Simulation summary

- cubic lead(II) fluoride (Fm-3m): GGA-PBEsol modulus of rigidity (Hill average) 24.08 GPa, Hill Young's modulus EH 65.45 GPa, elastic stiffness c11 113.1 GPa, elastic stiffness c12 59.58 GPa, elastic stiffness c44 22.44 GPa, Poisson's ratio (Voigt–Reuss–Hill average) 0.359; vs lab value: shear modulus = 22.97 GPa (fluorite, 300 K, Hill average of single-crystal elastic constants, ultrasonic pulse), Young's modulus = 60.6 GPa (β), C11 = 96.1 GPa (at room temperature), C12 = 47.2 GPa (fluorite, single crystal), C44 = 24.54 GPa (cubic, single crystal, 300 K), Poisson's ratio = 0.334 (fluorite, 298 K, Hill average of single-crystal elastic constants, resonance)
- hexagonal VMo3N4 (P-6m2): PET-OMAD-S (machine-learned potential) modulus of rigidity (Hill average) 159.1 GPa, Hill Young's modulus EH 411.4 GPa, elastic stiffness c11 528.1 GPa, elastic stiffness c12 189.3 GPa, elastic stiffness c13 232.2 GPa, elastic stiffness c33 639.6 GPa
- NaZnAs (P4/nmm): PET-OMAD-S (machine-learned potential) modulus of rigidity (Hill average) 22.62 GPa, Hill Young's modulus EH 57.05 GPa, elastic stiffness c11 89.65 GPa, elastic stiffness c12 17.94 GPa, elastic stiffness c13 20.42 GPa, elastic stiffness c33 64.75 GPa
- rock-salt potassium bromide (Fm-3m): DFT-LDA modulus of rigidity (Hill average) 9.63 GPa, Hill Young's modulus EH 24.95 GPa, elastic stiffness c11 50.33 GPa, elastic stiffness c12 5.29 GPa, elastic stiffness c44 5.00 GPa; vs lab value: shear modulus = 7.83 GPa (rock salt, 298 K, Hill average of single-crystal constants, ultrasonic pulse), Young's modulus = 26.9 GPa (cubic, single crystal), C11 = 34.6 GPa (rock-salt, single crystal, 293 K), C12 = 5.8 GPa (adiabatic), C44 = 5.08 GPa (rock salt, single crystal)
- cubic CaPd (Pm-3m), at the lattice parameters of CaCd: PET-MAD-S 1.6 (machine-learned potential) modulus of rigidity (Hill average) 11.75 GPa, Hill Young's modulus EH 28.50 GPa, elastic stiffness c11 42.80 GPa, elastic stiffness c12 3.38 GPa, elastic stiffness c44 8.20 GPa, Poisson's ratio (Voigt–Reuss–Hill average) 0.212
- tetragonal Na2Zn (I4/mcm): SevenNet-0 (machine-learned potential) modulus of rigidity (Hill average) 7.86 GPa, Hill Young's modulus EH 20.83 GPa, elastic stiffness c11 25.55 GPa, elastic stiffness c12 14.56 GPa, elastic stiffness c13 15.41 GPa, elastic stiffness c33 39.86 GPa
- ZrPtSi (F-43m): DFT-LDA modulus of rigidity (Hill average) 68.91 GPa, Hill Young's modulus EH 182.8 GPa, elastic stiffness c11 248.8 GPa, elastic stiffness c12 138.9 GPa, elastic stiffness c44 80.18 GPa
- trigonal Hf2TiC2N (P-3m1): SevenNet-l3i5 (machine-learned potential) modulus of rigidity (Hill average) 148.9 GPa, Hill Young's modulus EH 369.0 GPa, elastic stiffness c11 427.8 GPa, elastic stiffness c12 142.0 GPa, elastic stiffness c13 138.1 GPa, elastic stiffness c33 432.1 GPa